DFT results

Q: What does LDA give for hexagonal β-CuCNS (+1% (10$\bar{1}$0) biaxial strain)?
A: The calculated smallest direct gap is 2.131 eV.
In the lab, CuCNS (rhombohedral beta-CuCNS, R3m) shows a smallest direct gap of 3.84 eV (film, UV-vis absorption).

Task: estimate the PET-OMat-S (machine-learned potential) result for La2Ni2Sn in Immm.
Answer: formation energy -0.54 eV per atom

Q: What does PET-MAD-S 1.6 (machine-learned potential) give for tetragonal TaLiNaCsS$_{4}$ in I$\bar{4}$?
A: The bulk modulus K is 25 GPa.

Q: What does HSE06 give for Ca2AgIn in P4/mmm (remark: doubtful: the k-mesh, or the interpolation on it, may be too coarse; without LO-TO splitting)?
A: The maximum zone-center phonon frequency (no LO-TO splitting) is 177 cm^-1.

Q: What does r2SCAN give for rhombohedral ordered Hg$_{0.4}$Zn$_{0.6}$S$_{0.2}$Se$_{0.8}$ in R3m (constrained to the Cd$_{2}$Zn$_{3}$SSe$_{4}$ lattice)?
A: The calculated smallest direct gap is 0.442 eV.

Task: estimate the rVV10 result for BaSrGe4P4 in P2/m (remark: doubtful: so small a gap may close between the k-points).
Answer: calculated band gap E$_{g}$ 0.03 eV

Q: What does HSE06 give for orthorhombic CuYBaSe$_{3}$ in Cmcm?
A: The volume per atom is 26.0 A^3/atom.

Task: estimate the MACE-MPA-0+D3(BJ) (machine-learned potential) result for monoclinic Hg$_{3}$As$_{2}$I$_{2}$ in C2/m.
Answer: lowest optical-branch frequency at the BZ center (negative for an imaginary mode) 28.96 cm^-1

Task: estimate the r2SCAN+D3(BJ)-ATM result for orthorhombic ordered In$_{0.75}$Ga$_{0.25}$As$_{0.5}$P$_{0.5}$ in Pmm2.
Answer: volume per atom 25.3 A^3/atom

Q: What does PBEsol give for tetragonal InFrO$_{2}$ in I$\bar{4}$2d ([100] axis strained uniaxially by +1%)?
A: The calculated smallest direct gap is 1.670 eV.

Q: What does HSE06 give for HfTa3CN3 in Pm-3m (remark: doubtful: it includes the strain energy of another functional's geometry)?
A: The formation energy is -1.14 eV per atom.

Task: estimate the PBEsol result for rhombohedral AuSr$_{2}$P in R$\bar{3}$m.
Answer: average electron effective mass 0.21 mₑ

Task: estimate the r2SCAN result for trigonal Pd$_{2}$LaBaP$_{2}$ in P$\bar{3}$m1 (at p = 3 GPa).
Answer: lowest optical-branch frequency at the BZ center (negative for an imaginary mode) 74.10 cm^-1

Task: estimate the PBEsol+DMFT result for rock-salt TiN in Fm-3m (+3.6% shear strain between [001] and [110]).
Answer: calculated band gap E$_{g}$ 0.00 eV
In experiments on unstrained TiN (rock-salt (B1), Fm-3m), the band gap is 0 eV (a metal, no gap).

Q: What does HSE06 give for rhombohedral LaBaNO in R3m (+1% (10$\bar{1}$0) biaxial strain)?
A: The c-axis length is 19.22 angstrom, the volumetric mass density is 6.358 g cm⁻³, the mean nearest-neighbour distance is 2.564 angstrom, the shortest O–X distance (X in the first shell) is 2.617 angstrom, the distance from O to its farthest first-shell neighbor is 2.791 angstrom and the strain perpendicular to the (10$\bar{1}$0) plane is -0.913 %.

Task: estimate the r2SCAN result for Hf2V3Cr in R-3m.
Answer: formation energy 0.03 eV per atom

Q: What does PBEsol give for monoclinic ordered Zn$_{0.5}$Cd$_{0.5}$SiGeO$_{5}$ in C2 (remark: doubtful: the cell and its end members may not have kept one structure)?
A: The energy relative to the composition-weighted average of CdSiGeO$_{5}$ and ZnSiGeO$_{5}$ in their C2/c forms is 27.46 meV/atom.

Q: What does PBEsol give for BiSb3Nb4O16 in P1 (remark: doubtful: the cell isn't fully relaxed)?
A: The hole effective mass (harmonic mean over directions) is 1.450 mₑ, the G$_{H}$ is 35.04 GPa, the E$_{VRH}$ is 90.55 GPa, the frequency of the highest optical mode at Γ in the computed cell is 871.1 cm^-1, the energy relative to the composition-weighted average of BiNbO$_{4}$ and SbNbO$_{4}$ in their P$\bar{1}$ forms is -0.839 meV/atom and the Poisson's ratio ν$_{H}$ in the Hill approximation is 0.292.

Q: What does r2SCAN give for CuAu-type CuInS$_{2}$?
A: The volume per atom is 21.2 A^3/atom.
As measured, CuInS2 (I-42d) has a volume of 21.22 Å³/atom (diffraction).

Task: estimate the PBEsol result for Cs2MgCl4 in I4/mmm.
Answer: average high-frequency dielectric constant 2.793, polarization-averaged long-wavelength refractive index 1.671 and refractive index difference n$_{e}$ − n$_{o}$ -0.018

Task: estimate the BEEF-vdW result for trigonal HfCu$_{2}$P$_{2}$ in P$\bar{3}$m1 (remark: without LO-TO splitting).
Answer: maximum zone-center phonon frequency (no LO-TO splitting) 341 cm^-1

Q: What does PET-OMAD-S (machine-learned potential) give for VMo in Pm-3m?
A: The G$_{H}$ is 50.91 GPa, the E$_{VRH}$ is 141.6 GPa, the frequency of the highest optical mode at Γ in the computed cell is 301.6 cm^-1, the ΔH$_{mix}$ from the Im$\bar{3}$m end members Mo and V is -129.5 meV/atom, the Poisson's ratio ν$_{H}$ in the Hill approximation is 0.390 and the isotropic aggregate V$_{P}$ is 5.698 km s⁻¹.

Q: What does PBEsol give for tetragonal ordered Al$_{0.5}$In$_{0.5}$O in I4mm?
A: The volume per atom is 15.0 A^3/atom.

Task: estimate the PET-OMAD-S (machine-learned potential) result for Y2ZrScP2 in Immm (+1.6% biaxial strain in the (001) plane).
Answer: lowest optical-branch frequency at the BZ center (negative for an imaginary mode) 127.4 cm^-1

Task: estimate the AM05 result for tetragonal ordered InP$_{0.5}$As$_{0.25}$Sb$_{0.25}$ in I$\bar{4}$.
Answer: volume per atom 28.4 A^3/atom

Q: What does CAM-B3LYP give for K2TeCl4I2 in I4/mmm (at 4.5 GPa)?
A: The calculated smallest direct gap is 5.003 eV.

Q: What does r2SCAN+rVV10 give for trigonal W$_{2}$TaS$_{2}$Se$_{4}$ in P3m1?
A: The volumetric mass density is 8.428 g cm⁻³, the mean nearest-neighbour distance is 2.503 angstrom, the a is 3.347 angstrom, the c-axis length is 18.86 angstrom and the average of the 6 shortest interatomic distances from the W site is 2.518 angstrom.

Task: estimate the PBEsol result for orthorhombic V$_{2}$Ti in Cmmm.
Answer: volume per atom 14.1 A^3/atom

Task: estimate the vdW-DF result for tetragonal BiAuF$_{4}$ in I4$_{1}$/amd.
Answer: c$_{11}$ 83.04 GPa, c$_{12}$ 62.76 GPa, c$_{13}$ 54.02 GPa, c$_{33}$ 110.0 GPa and c$_{44}$ 16.20 GPa

Task: estimate the PBEsol result for monoclinic VYOSe$_{2}$ in C2/m (at p = 2.5 GPa).
Answer: lowest optical-branch frequency at the BZ center (negative for an imaginary mode) 81.21 cm^-1

Q: What does PBEsol give for orthorhombic InMoO$_{4}$ in Cmmm (remark: without LO-TO splitting)?
A: The maximum zone-center phonon frequency (no LO-TO splitting) is 775 cm^-1.

Q: What does PET-MAD-S 1.6 (machine-learned potential) give for orthorhombic CdBePo$_{2}$ in Pmn2$_{1}$?
A: The G$_{H}$ is 17.50 GPa, the E$_{VRH}$ is 45.74 GPa, the Poisson's ratio ν$_{H}$ in the Hill approximation is 0.307, the isotropic aggregate V$_{P}$ is 2.945 km s⁻¹, the transverse sound velocity v$_{t}$ of the polycrystalline aggregate is 1.555 km s⁻¹ and the Debye temperature from elastic constants is 164.9 K.